Calculated properties

Within DFT (PBE), monoclinic NiFe [C2/m, No. 12] is found to have an average volume per atom of 11.4 Å³/atom. Experimentally, NiFe (P4/mmm) has a volume of 11.49 Å³/atom (diffraction).